Simulation summary

1. ScPd2Zn3 in P4mm: PBEsol lowest Γ-point phonon frequency excluding acoustic modes (imaginary reported as negative) 87.54 cm⁻¹
2. Rh4GaAlSn2 in Pmmm: HSE12s lowest Γ-point phonon frequency excluding acoustic modes (imaginary reported as negative) 74.88 cm⁻¹
3. MgAl₂F₈ in C2/m: PBEsol+D3(BJ) ΔEf -3.37 eV/atom
4. BaGa₃Cd in I4mm: r2SCAN lowest Γ-point phonon frequency excluding acoustic modes (imaginary reported as negative) 47.99 cm⁻¹
5. Ag₂ScF₅ in Immm: r²SCAN+D3(BJ)-ATM (remark: doubtful) hole conductivity effective mass (directional harmonic mean) 2.932 m₀
6. 8H-SiC: MACE-MPA-0 (machine-learned potential) volume per atom 10.6 Å³/atom [experiment: volume 10.34 Å³/atom (8-layer polytype, diffraction)]
7. PbBrI in R3̄m: HSE06+D3 lowest Γ-point phonon frequency excluding acoustic modes (imaginary reported as negative) 12.61 cm⁻¹
8. Ga₃P₂As in P3m1: r2SCAN computed min. direct gap 1.701 eV
9. Ca₂CuO₃ in Immm, -3% [100] uniaxial strain: optB88-vdW volume per atom 12.4 Å³/atom [experiment: unstrained Ca2CuO3 (Immm): volume 12.56 Å³/atom (diffraction)]
10. GaAl₂N₃ in Imm2: DD-r²SCANH computed min. direct gap 5.308 eV [experiment: GaAl2N3 (alloy, P63mc): band gap 4.87 eV (film, optical transmittance and reflectance)]
11. ordered AlP₀.₇₅As₀.₂₅ in Pmm2: LAK (remark: doubtful) hole conductivity effective mass (directional harmonic mean) 0.393 m₀
12. LaBS₃ in C2/m: PBEsol volume per atom 18.8 Å³/atom
13. Hf2GaAs3 in P-4m2: r2SCAN D_calc 9.749 g/cm3, nearest-neighbor distance averaged over all atoms 2.695 angstrom, a-axis lattice constant 3.669 angstrom, lattice constant c 8.241 angstrom, mean distance d_avg of the 8 nearest atoms from the Ga site 2.747 angstrom
14. Mg₅ZnS₂Te₄ in P3m1: PET-OMAD-S (machine-learned potential) (remark: without LO-TO splitting) highest-frequency Γ mode without LO–TO splitting 360 cm⁻¹
15. LiCdSeI in R3m: PBEsol lowest Γ-point phonon frequency excluding acoustic modes (imaginary reported as negative) 30.73 cm⁻¹, average high-frequency dielectric constant 5.247, orientationally averaged refractive index in the long-wavelength limit 2.291
16. LiYS₂ in P3̄m1: r2SCAN computed band gap 2.36 eV
17. TiPtGe in P6₃mc: r2SCAN (remark: doubtful) e-ph resistivity at 300 K (I ∥ ab) 46.43 μΩ-cm, ρc (phonon-limited, 300 K) 121.5 μΩ-cm, total EPC strength λ 0.260, electronic mean free path at T = 300 K 28.67 nm [experiment: TiPtGe (Pnma): resistivity 1085 μΩ cm (polycrystal, 300 K, four-probe)]
18. Hf2WAl3 in R-3m: LDA density of states N(E) averaged over approximately EF ± 0.2 eV 0.673 states/eV per atom
19. Ba₃Ti₂O₇ in Fmm2, -1.5% [010] uniaxial strain: SevenNet-0 (machine-learned potential) total energy per atom referenced to zero strain 1.235 meV per atom, axial stress under uniaxial loading (tensile positive) -1.767 GPa
20. Zn4STe3 in I-42m: r2SCAN a-axis lattice constant 5.938 angstrom, lattice constant c 11.83 angstrom, D_calc 5.387 g/cm3, nearest-neighbor distance averaged over all atoms 2.472 angstrom, average distance between Zn and its 4 nearest neighbours 2.573 angstrom
21. Y₅LiS₈ in I4̄: MACE-MPA-0 (machine-learned potential) elastic tensor component C44 30.49 GPa, highest zone-center phonon frequency of the computed cell 306.4 cm⁻¹, Poisson's ratio (Voigt–Reuss–Hill average) 0.300, speed of sound (longitudinal, polycrystalline) 5.412 km s⁻¹, vt (polycrystal) 2.892 km s⁻¹, elastic-constant Debye temperature TD 350.7 K
22. InSeS2 in P1: rSCAN computed band gap 0.99 eV
23. LaRu₂Si₂B in P4/mmm: HSE06 bulk modulus 180 GPa
24. NiAgAl₂ in Fm3̄m: PET-OMat-S (machine-learned potential) (remark: without LO-TO splitting) highest-frequency Γ mode without LO–TO splitting 260 cm⁻¹